Simulation summary

1. TlCdO2Cl (C2/m): HSE06 volume 18.5 Å³ per atom
2. CsNb2O6Rb (P-1): r²SCAN volume 17.7 Å³ per atom
3. F6HgLuNa (P3): PBE0 volume 12.3 Å³ per atom
4. P2Ru2Sr (I4/mmm): r2SCAN+rVV10 volume 18.1 Å³ per atom
5. KLuP2S6 (P-1): r²SCAN volume 22.5 Å³ per atom
6. LuOF (lutetium oxide fluoride) (P2_1/c): r2SCAN+D4 volume 13.2 Å³ per atom
7. Na3NbSe4 (P-43m): HSE06 volume 45.8 Å³ per atom
8. Pa2CuSn6 (Fm-3m): r²SCAN volume 24.4 Å³ per atom
9. CuSiO3 (copper(II) metasilicate) (Pmma): r2SCAN+rVV10 volume 11.2 Å³ per atom; vs measured: CuSiO3 (R-3): volume = 15.50 Å³/atom (diffraction)
10. B4La4Rh7 (Cm): PBE volume 17.7 Å³ per atom
11. LiCr2AsO6 (R3): r2SCAN+U volume 9.3 Å³ per atom
12. EuF6Si (R-3): r²SCAN volume 13.6 Å³ per atom